Simulation summary

[HSE06+D3] Al1 Bi1 Te1 in R-3m: calculated E_gap = 0.18 eV
[HSE06] rocksalt terbium monoantimonide (remark: 4f levels left out): calculated E_gap = 0.00 eV
[HSE06] Mg3 Mo1 N4 in Pmn21: calculated E_gap = 4.26 eV
[HSE06] O7 Se3 Zn2 in Cm: calculated E_gap = 3.69 eV
[rev-vdW-DF2] LiZnN (lithium zinc nitride) in P63mc: calculated E_gap = 0.32 eV; vs lab value: LiZnN (F-43m): band gap 1.98 eV (photoacoustic spectroscopy)
[HSE06] Li1 O6 Ta1 W1 in R3: calculated E_gap = 4.44 eV
[PBEsol] BaAu5 in P6/mmm: calculated E_gap = 0.00 eV; vs lab value: band gap 0 eV (a metal, no gap)
[HSE06] Cs3 K2 P3 Th1 in C2/m: calculated E_gap = 1.89 eV
[GW (G0W0@r²SCAN)] Al3 Ga5 O16 Sr4 in P1, start: r²SCAN: calculated E_gap = 6.37 eV
[r2SCAN] Ti3BC2 in R-3m: calculated E_gap = 0.00 eV
[r2SCAN] Cu1 Ga1 Ge2 P4 in Pc: calculated E_gap = 0.79 eV
[HSE06] Al2 Cu1 K1 Se4 in Ama2: calculated E_gap = 2.71 eV